formula; space group; case; expt.; method; remark; highest Γ-point phonon frequency [cm^-1]
wurtzite MgTe; P63mc; -; -; PBEsol; without LO-TO splitting; 261
OsSi; P213; cell parameters taken from CoSi; -; PBEsol; without LO-TO splitting; 617
ZnBeSeTe; P3m1; -; -; PET-OMat-S+D3(BJ) (machine-learned potential); without LO-TO splitting; 520
Ca3Sb2; P-3m1; -; -; PBEsol; without LO-TO splitting; 188
NaNCSe; R3m; -; NaNCSe (Pnma): highest zone-centre phonon 2101 cm⁻¹ (powder, Raman); PBEsol; without LO-TO splitting; 2045
wurtzite ZnO; -; -; highest zone-centre phonon 552 cm⁻¹ (the silent B1 mode, at 10 K, by inelastic neutron scattering, on a single crystal); PBEsol; without LO-TO splitting; 532
WSeTe; R3m; -; -; PBE+D3(BJ); without LO-TO splitting; 276
LuRbS2; R-3m; -; -; PBEsol; without LO-TO splitting; 280
SnPbTe2; R-3m; -; Pb0.5Sn0.5Te (alloy, cubic rocksalt, Fm-3m): highest zone-centre phonon 29.04 cm⁻¹ (5 K, inelastic neutron scattering); PBEsol; without LO-TO splitting; 110
rock-salt HfC; Fm-3m; at a pressure of 8 GPa; -; PET-MAD-S 1.6 (machine-learned potential); without LO-TO splitting; 443
aurostibite (AuSb2); -; at a pressure of 2 GPa; -; PBEsol; without LO-TO splitting; 168
LiZnN; F-43m; +1.5% biaxial strain in the (111) plane; -; PBEsol; without LO-TO splitting; 485
SrPd2As2; I4/mmm; -; -; PBEsol; without LO-TO splitting; 209
SnCu2Ag; P-6m2; -; -; PET-OMat-S (machine-learned potential); without LO-TO splitting; 229
LuKS2; R-3m; -; highest zone-centre phonon 287 cm⁻¹ (single crystal, 300 K, Raman); PBEsol; without LO-TO splitting; 281
sphalerite ZnTe; -; +1.6% (001) biaxial strain; unstrained ZnTe (zinc blende, F-43m): highest zone-centre phonon 177 cm⁻¹ (single crystal, 300 K, off-resonance Raman); PBEsol; without LO-TO splitting; 182